crystal & space group & method & bulk modulus [GPa] & measured \\
\hline
NbAs & I41md & PBEsol & 178 & bulk modulus = 180 GPa (tetragonal, high-pressure XRD) \\